First-principles data

[DFT-LDA] Sb4P3Cl3 (Cm, #8): density of electronic states g(E) within roughly 0.2 eV on either side of the Fermi level = 0.424 states/eV per atom
[GGA-PBEsol] Ni2MnGa (Fm-3m, #225): density of electronic states g(E) within roughly 0.2 eV on either side of the Fermi level = 0.672 states/eV per atom, avg. Fermi velocity vF = 4.164 10⁵ m/s, degree of spin polarisation around EF = -30.92 %, maximum local spin moment = 3.261 Bohr magnetons [measured: ordered moment = 2.74 μB (L2_1, for Mn, extrapolated to 0 K, polarised neutron scattering)]
[r2SCAN meta-GGA] VMoC2 (P4/mmm, #123): density of electronic states g(E) within roughly 0.2 eV on either side of the Fermi level = 0.536 states/eV per atom, avg. Fermi velocity vF = 5.604 10⁵ m/s
[rev-vdW-DF2] TaW6Mo (R-3m, #166), +2.25% [0001]/[1-100] shear strain: density of electronic states g(E) within roughly 0.2 eV on either side of the Fermi level = 0.399 states/eV per atom
[GGA-PBE] HfTi3N4 (Cmmm): density of electronic states g(E) within roughly 0.2 eV on either side of the Fermi level = 0.418 states/eV per atom
[GGA-PBE] palladium monosilicide (Pm-3m, #221), 1.5 GPa: density of electronic states g(E) within roughly 0.2 eV on either side of the Fermi level = 0.366 states/eV per atom, avg. Fermi velocity vF = 8.823 10⁵ m/s
[GGA-PBEsol] Fe6PtNi (P4/mmm): density of electronic states g(E) within roughly 0.2 eV on either side of the Fermi level = 0.907 states/eV per atom, degree of spin polarisation around EF = -62.07 %, maximum local spin moment = 2.817 Bohr magnetons
[r2SCAN meta-GGA] W2CSi (R-3m): density of electronic states g(E) within roughly 0.2 eV on either side of the Fermi level = 0.515 states/eV per atom, avg. Fermi velocity vF = 5.261 10⁵ m/s
[GGA-PBE] double perovskite Ba2CoMoO6 (remark: not the ground state): density of electronic states g(E) within roughly 0.2 eV on either side of the Fermi level = 0.466 states/eV per atom, degree of spin polarisation around EF = -99.96 %, maximum local spin moment = 2.545 Bohr magnetons [measured: ordered moment = 2 μB (for Co, 4 K, neutron diffraction)]
[r2SCAN meta-GGA] Hf2CN (P4/mmm, #123), (100) biaxial strain, ε = +1%: density of electronic states g(E) within roughly 0.2 eV on either side of the Fermi level = 0.213 states/eV per atom, avg. Fermi velocity vF = 9.405 10⁵ m/s
[GGA-PBE] PtCu2 (P-3m1, #164): density of electronic states g(E) within roughly 0.2 eV on either side of the Fermi level = 0.357 states/eV per atom, avg. Fermi velocity vF = 8.172 10⁵ m/s
[GGA-PBEsol] AgCu (P3m1, #156), (11-20) biaxial strain, ε = -0.75%: density of electronic states g(E) within roughly 0.2 eV on either side of the Fermi level = 0.287 states/eV per atom, avg. Fermi velocity vF = 11.13 10⁵ m/s, mean in-plane stress σ∥ (positive = tensile) = -1.212 GPa